{"formula": "CaCu3Ru4O12", "sg": "Im-3", "xc": "PBE", "magnetic moment [μB per atom]": 0.2}
{"formula": "LiLuOF2", "sg": "Pbcm", "xc": "r2SCAN", "volume per atom [Å^3/atom]": 12}
{"formula": "AgNiF3", "sg": "Cmmm", "xc": "r2SCAN+U", "volume per atom [Å^3/atom]": 12}
{"formula": "LiCoH3 (lithium cobalt hydride)", "sg": "Pm-3m", "xc": "r2SCAN", "volume per atom [Å^3/atom]": 7}
{"formula": "Th2MnAl4", "sg": "Cmcm", "xc": "r2SCAN", "volume per atom [Å^3/atom]": 22}
{"formula": "NiAlCrO4", "sg": "P21", "xc": "r2SCAN+U", "bulk modulus B0 [GPa]": 196}
{"formula": "CsMn4As3 (cesium manganese arsenide)", "sg": "P4/mmm", "xc": "r2SCAN+rVV10", "crystal density [g cm⁻³]": 5.18, "formation energy with respect to competing phases [meV per atom]": -56, "energy of cohesion [eV per atom]": 3.56}
{"formula": "ordered Ge0.5Si0.5H", "sg": "P213", "xc": "HSE06", "calculated Eg [eV]": 3.7}
{"formula": "KLuO2 (potassium lutetium oxide)", "sg": "R-3m", "xc": "HSE06", "calculated Eg [eV]": 5.5}
{"formula": "cubic sodium tetraselenophosphate", "xc": "r2SCAN+rVV10", "enthalpy of formation [eV per atom]": -0.9}
{"formula": "NaAuF4 (sodium tetrafluoroaurate(III))", "sg": "I4/mcm", "xc": "r2SCAN+rVV10", "volume per atom [Å^3/atom]": 13, "measured": "volume 13.90 Å³/atom (diffraction)"}
{"formula": "AcTaO4 (actinium tantalum oxide)", "sg": "I41/a", "xc": "a fit to the RPA's screening (on r2SCAN's bands)", "screening parameter [Å⁻¹]": 1.40}
{"formula": "2H-silver nickel oxide", "sg": "P63/mmc", "xc": "r2SCAN", "magnetic moment [μB per atom]": 0.2}
{"formula": "C11b niobium disilicide", "sg": "I4/mmm", "xc": "r2SCAN", "crystal density [g cm⁻³]": 5.63, "formation energy with respect to competing phases [meV per atom]": 116, "energy of cohesion [eV per atom]": 5.68, "total DOS at the Fermi energy [per eV per atom]": 0.28, "measured": "NbSi2 (P6222): density 5.7 g/cm³ (X-ray)"}
{"formula": "Cs2NiO2(O2)", "sg": "C2/c", "xc": "r2SCAN+U", "volume per atom [Å^3/atom]": 23}
{"formula": "MgNiSb (magnesium nickel antimonide)", "sg": "Pnma", "xc": "PBE", "magnetic moment [μB per atom]": 0.0}